UPt (space group Cmcm), (001) surface, 9.9 Å film
functional: DFT (LDA)
workfunction: 4.02 eV

Nb₂Ti₃ (space group I4/mmm), (001) face, slab thickness = 14.5 Å
functional: DFT-PBEsol
workfunction: 3.45 eV

GaZnZr₄ (space group P4/mcc), (101) face, slab thickness = 8.2 Å
functional: DFT-r2SCAN
workfunction: 3.56 eV

1T-PdSe2 (space group P-3m1), (11-20) surface, 9.4 Å film
functional: rMGGAC
workfunction: 4.96 eV
experimental value: PdSe2 (puckered pentagonal layered, Pbca): work function 4.88 eV (film, 20 layers, Kelvin probe force microscopy)

Cu₂RuY₈, (110) slab, around 10 Å in thickness, indices relative to the ordered structure's axes, outermost Y exchanged for Gd
functional: DFT-HSE06
workfunction: 2.83 eV

CuCs₅As₂ (space group R3̄m), (101̄0) face, slab thickness = 8.8 Å
functional: r²SCAN+D3(BJ)-ATM
workfunction: 1.44 eV

Pd₂LaMgGe₂, (101̄0) slab, around 8 Å in thickness, indices relative to the ordered structure's axes, outermost Pd exchanged for Ag
functional: DFT-PBEsol
workfunction: 4.40 eV

Cu₂V₃ (space group I4/mmm), (001) face, slab thickness = 6.9 Å
functional: DFT-PBEsol
workfunction: 4.63 eV

ZnAgHf, (101̄0) slab, around 13 Å in thickness, indices relative to the ordered structure's axes
functional: DFT-HSE06
workfunction: 4.15 eV

Pd₃NbZr₄ (space group P4/mmm), (110) face, slab thickness = 9.6 Å
functional: DFT-PBEsol
workfunction: 3.93 eV

VTi₂WC₄ (space group R3m), (112̄0) face, slab thickness = 6.0 Å
functional: r²SCAN+SOC
workfunction: 4.05 eV

Al₅Ti (space group C2/m), (100) face, slab thickness = 11.7 Å
functional: DFT-r2SCAN
workfunction: 4.04 eV

BiSnAuPd (space group P3m1), (112̄0) face, slab thickness = 8.6 Å
functional: DFT-HSE06
workfunction: 4.46 eV

NbRb₂F₂Br₄ (space group C2/m), (110) face, slab thickness = 5.9 Å
functional: v2-sregTM
remark: doubtful: a missing or small moment may come from starting with too little spin, or none
workfunction: 4.22 eV

Au₂InSb (space group P4/mmm), (110) face, slab thickness = 11.2 Å
functional: DFT-r2SCAN
remark: doubtful
workfunction: 4.44 eV

In₃AgRh₂La₃ (space group P6̄2m), (101̄0) face, slab thickness = 6.5 Å
functional: r²SCAN+rVV10
workfunction: 2.77 eV

In₂Pt (space group I4/mcm), (101) face, slab thickness = 10.6 Å
functional: AM05
workfunction: 4.07 eV

Ca6IrAg5 (space group Cmmm), (100) surface, 7.6 Å film
functional: DFT-r2SCAN
workfunction: 2.92 eV

Sn₂AgRh₂, (100) slab, around 11 Å in thickness, indices relative to the ordered structure's axes, outermost Rh exchanged for Co
functional: DFT-r2SCAN
remark: doubtful
workfunction: 4.58 eV

Bi₂AsS (space group R3̄m), (112̄0) face, slab thickness = 8.0 Å
functional: r²SCAN+SOC
workfunction: 4.18 eV

Ti2In5, (100) film, about 10 Å thick, with Cd for the outermost In
functional: DFT-r2SCAN
remark: doubtful
workfunction: 4.18 eV

MnCr₂V (space group F4̄3m), (110) face, slab thickness = 10.0 Å
functional: r²SCAN+rVV10
remark: doubtful: the run may have ended in a false, metastable or unconverged electronic or spin state
workfunction: 4.81 eV

BaPdCuSb2 (space group P4/nmm), (100) surface, 9.3 Å film
functional: r²SCAN+SOC
workfunction: 3.79 eV

In₃Se₂S₂ (space group C2/m), (001) face, slab thickness = 6.6 Å
functional: DFT-HSE06
workfunction: 4.68 eV